DFT results

According to r²SCAN, harmonic, ThCu2Ge2 (space group I4/mmm) has a lowest optical phonon at Γ (negative if imaginary) by r2SCAN of -47 cm⁻¹, a highest phonon at Γ without the LO shift by r2SCAN of 247 cm⁻¹, a lowest phonon among the waves that double the cell (negative if imaginary) by r2SCAN of 15 cm⁻¹, a most imaginary phonon (negative, or 0 if there is none) by r2SCAN of -47 cm⁻¹ and a top of the phonon spectrum by r2SCAN of 251 cm⁻¹. According to DFT-PBEsol, PdSc7Hf16N16 (space group Fmmm) has a formation energy of -1.50 eV/atom. According to DFT-r2SCAN, D023-ZrGa₃ has a density of 7.32 g/cm³, an energy above competing phases of -40 meV/atom, a cohesive energy of 4.07 eV/atom and a states at Fermi level of 0.21 per eV per atom. Experiment gives Ge (Fd-3m) a volume of 22.64 Å³/atom (298 K, diffraction). According to DFT-r2SCAN, Ge (space group Fm3̄m) (spin polarisation off) has a volume of 19.0 Å³/atom.